Simulation summary

At the r2SCAN level, palmierite-type V2Sr3O8 ((10-10) biaxial strain, ε = -3%) shows a computed band gap of 4.06 eV. Experimentally, unstrained V2Sr3O8 (R-3m) has an optical gap of 3.75 eV (powder, diffuse reflectance edge). According to HSE06, Mg2Ti3 in R-3m, rhombohedral has a net magnetic moment of 0.49 μB/atom. At the PET-OMAD-S (machine-learned potential) level, MgB2GeO6 in R-3, rhombohedral shows a shear modulus (Hill average) of 102.1 GPa, a Young's modulus (Hill average) of 251.9 GPa, an elastic constant C11 of 385.8 GPa, an elastic constant C12 of 112.6 GPa, an elastic constant C13 of 63.00 GPa and an elastic constant C33 of 227.8 GPa. According to r2SCAN+SOC, TiCu2Ag2Se4 in I-42m, tetragonal (in the Ag2Cu2TiS4 lattice) has a computed band gap of 1.49 eV.